Computed values

Q: What does G₀W₀@r2SCAN give for zircon-type yttrium(III) phosphate (on the r2SCAN structure)?
A: The computed E_gap is 9.3 eV.
As measured, YPO4 (I41/amd) has an optical gap of 8.55 eV (powder, 7 K, exciton peak in VUV luminescence excitation spectrum).

Task: estimate the MS2 result for Mg3Sb2 (space group P-3m1).
Answer: computed E_gap 0.3 eV
As measured, it has a band gap of 0.82 eV (hexagonal).

Task: estimate the LAK result for Magnéli phase W10O29.
Answer: average volume per atom 14 Å^3/atom
In the lab, it shows a volume of 13.67 Å³/atom (diffraction).

Q: What does BLYP give for columbite cobalt(II) niobate?
A: The net magnetization is 0.3 μ_B/atom.

Task: estimate the HSE06+D3 result for delta-tungsten monocarbide.
Answer: formation energy from the elements -0.2 eV per atom
Experimentally, it has a formation enthalpy of -40.166 kJ/mol (298 K).

Task: estimate the AM05 result for uranium tetraboride (space group P4/mbm).
Answer: average volume per atom 9 Å^3/atom
Measurements on it find a volume of 9.96 Å³/atom (diffraction).

Q: What does PBE+U give for inverse spinel diiron nickel tetraoxide (space group Imma) (remark: the highest polar mode's)?
A: The TO phonon frequency at Γ is 636 1/cm.

Q: What does G₀W₀@PBE give for Cs2In2(Te4O10)(TeO3)2 (space group P-1) (on the r2SCAN structure)?
A: The computed lowest direct bandgap is 5.01 eV.

Task: estimate the revPBE+D3 result for powellite (calcium molybdenum oxide).
Answer: incompressibility 76 GPa
In the lab, it shows a bulk modulus of 83 GPa.

Q: What does B3LYP give for cubic perovskite barium zirconium oxide?
A: The electronic dielectric constant is 4.21.
Experimentally, it has an electronic permittivity of 4.

Q: What does LAK give for cubic barium metastannate (space group Pm-3m) (on the r2SCAN structure)?
A: The computed lowest direct bandgap is 2.59 eV.
Measurements on BaSnO3 (Pm-3m) find a smallest direct gap of 3.57 eV (cubic perovskite, single crystal, 300 K, STEM-EELS).

Q: What does r2SCAN meta-GGA give for Ba2B6O9(OH)4 (space group P21)?
A: The formation energy from the elements is -2.4 eV per atom.

Q: What does revPBE give for alpha-potassium acid fluoride (space group I4/mcm) (remark: the highest polar mode's)?
A: The TO phonon frequency at Γ is 1344 1/cm.

Q: What does r2SCANh give for tolbachite (copper dichloride)?
A: The unit-cell parameter a is 6.947 Å, the unit-cell edge length b is 3.298 Å, the unit-cell parameter c is 6.834 Å and the interaxial angle β is 118.73 °.
When it is measured, a = 6.799, b = 3.294, c = 6.772 Å (monoclinic layered, 2.55 K, neutron powder diffraction, on the paper's own axes).

Q: What does MS2 give for L12 scandium trialuminide (space group Pm-3m)?
A: The unit-cell parameter a is 4.083 Å.
In the lab, it shows a = 4.103 Å (L12 ordered cubic, 300 K).

Task: estimate the LAK result for orthorhombic terbium manganite.
Answer: formation energy from the elements -3.1 eV per atom

Task: estimate the BEEF-vdW result for NaLuS2 (space group R-3m).
Answer: average volume per atom 22 Å^3/atom
In the lab, NaLuS2 (R-3m) shows a volume of 21.69 Å³/atom (300 K, diffraction).

Q: What does HSE06+D3 give for BeAl2O4 (space group Pnma)?
A: The modulus of elasticity in shear (isotropic) is 171 GPa, the isotropic modulus of elasticity E is 417 GPa, the aggregate Poisson's ratio is 0.219, the c11 is 464 GPa, the c12 is 132 GPa and the c13 is 117 GPa.
Experiment gives it a shear modulus of 160 GPa (chrysoberyl, single crystal, 298 K, isotropic average), a Young's modulus of 446 GPa and a Poisson's ratio of 0.3.

Task: estimate the DFT (PBEsol) result for barite-type perchlorate of potash.
Answer: average volume per atom 15 Å^3/atom
Experiment gives it a volume of 14.80 Å³/atom (120 K, diffraction).

Task: estimate the rVV10 result for Pd2MnSn (space group Fm-3m).
Answer: average volume per atom 17 Å^3/atom
Experiment gives Pd2MnSn (Fm-3m) a volume of 16.25 Å³/atom (diffraction).

Task: estimate the revPBE+D3 result for K2CuNbS4 (space group Fddd).
Answer: average volume per atom 25 Å^3/atom
Experimentally, K2CuNbS4 (Fddd) has a volume of 26.50 Å³/atom (diffraction).

Q: What does r2SCAN+rVV10 give for dirubidium carbonate (space group P2_1/c)?
A: The formation energy from the elements is -1.9 eV per atom.
As measured, it has a formation enthalpy of -1136 kJ/mol, or -1.9623 eV/atom (298 K).

Task: estimate the B3LYP result for Be3Mn4Si3O12S (space group P-43n).
Answer: c33 173 GPa, c44 57.9 GPa and c66 57.9 GPa

Task: estimate the HSE06 with spin-orbit coupling result for alpha-elemental tin (on the r2SCAN structure).
Answer: computed E_gap 0.0 eV
Experiment gives Sn (Fd-3m) a band gap of 0.0 eV (α, 300 K).